{"compound": "O3RbSn2Tl", "space_group": "R-3m", "method": "r2SCAN", "mean atomic volume [Å³ per atom]": 22.6}
{"compound": "Al2CuTi2", "space_group": "R3m", "system": "+2% uniaxial strain along [0001]", "method": "PBEsol", "mean atomic volume [Å³ per atom]": 15.6}
{"compound": "NiO", "space_group": "Fm-3m", "system": "+0.8% biaxial strain in the (001) plane", "method": "SevenNet-0 (machine-learned potential)", "remark": "not the ground state", "mean atomic volume [Å³ per atom]": 9.5, "lab value": "unstrained NiO (Fm-3m): volume 9.08 Å³/atom (diffraction)"}
{"compound": "hexagonal Co2Ge", "method": "r2SCAN", "mean atomic volume [Å³ per atom]": 11.2}
{"compound": "MoN3TaW", "space_group": "R3", "system": "+0.75% uniaxial strain along [0001]", "method": "r2SCAN", "mean atomic volume [Å³ per atom]": 10.3}
{"compound": "PbS", "space_group": "Amm2", "method": "LDA", "mean atomic volume [Å³ per atom]": 27.0, "lab value": "PbS (Fm-3m): volume 26.06 Å³/atom (250 K, diffraction)"}
{"compound": "Ir4Pt6Ni2CuAu3", "space_group": "P1", "system": "at 3 GPa", "method": "r2SCAN", "mean atomic volume [Å³ per atom]": 14.5}
{"compound": "MoSe4Zr", "space_group": "Cm", "method": "r2SCAN+D3(BJ)", "mean atomic volume [Å³ per atom]": 22.4}
{"compound": "O8VW3", "space_group": "Immm", "system": "-3.6% uniaxial strain along [001]", "method": "PBEsol", "mean atomic volume [Å³ per atom]": 10.6}
{"compound": "Ag2ZnSiSSe3", "space_group": "Cm", "system": "+2.4% biaxial strain in the (001) plane", "method": "PET-OMAD-S (machine-learned potential)", "mean atomic volume [Å³ per atom]": 23.2}
{"compound": "Hg4SSeTe2", "space_group": "I-4", "system": "+2.4% biaxial strain in the (100) plane", "method": "r2SCAN", "mean atomic volume [Å³ per atom]": 31.9}
{"compound": "KO2Sm", "space_group": "R-3m", "system": "+2.25% uniaxial strain along [11-20]", "method": "CHGNet 0.3.0 (machine-learned potential)", "mean atomic volume [Å³ per atom]": 17.7}
{"compound": "Co5Pt6", "space_group": "Immm", "method": "HSE06", "remark": "doubtful: it relaxed to a cell whose proportions differ from the given one's by over 8%", "mean atomic volume [Å³ per atom]": 14.7}
{"compound": "NaHg", "space_group": "Cmcm", "system": "at 2 GPa", "method": "PET-OMat-S (machine-learned potential)", "mean atomic volume [Å³ per atom]": 23.7, "lab value": "NaHg (Cmcm) at ambient pressure: volume 25.26 Å³/atom (diffraction)"}
{"compound": "O6SnSrTe", "space_group": "P312", "method": "WC", "mean atomic volume [Å³ per atom]": 14.5}
{"compound": "AlBi2IS4", "space_group": "C2/m", "method": "r2SCAN", "mean atomic volume [Å³ per atom]": 26.5}
{"compound": "PTi", "space_group": "Fm-3m", "method": "BLYP", "mean atomic volume [Å³ per atom]": 16.4}
{"compound": "PuIr3B2", "space_group": "P6/mmm", "method": "HSE12s", "mean atomic volume [Å³ per atom]": 13.3}
{"compound": "LaHfSbO6", "space_group": "P312", "system": "-1% biaxial strain in the (11-20) plane", "method": "PBEsol", "mean atomic volume [Å³ per atom]": 14.1}
{"compound": "ordered NaHgGe0.5Sn0.5", "space_group": "P-6m2", "method": "BEEF-vdW", "mean atomic volume [Å³ per atom]": 26.0}
{"compound": "WMo3Se8", "space_group": "P-6m2", "method": "LDA", "mean atomic volume [Å³ per atom]": 19.4}
{"compound": "PbS2", "space_group": "P21/c", "method": "LDA", "mean atomic volume [Å³ per atom]": 23.7}
{"compound": "Ni2Co4Pd", "space_group": "R3m", "method": "PBEsol", "mean atomic volume [Å³ per atom]": 11.1}
{"compound": "Al6NbW2", "space_group": "C222", "system": "at 6 GPa", "method": "TM", "mean atomic volume [Å³ per atom]": 15.0}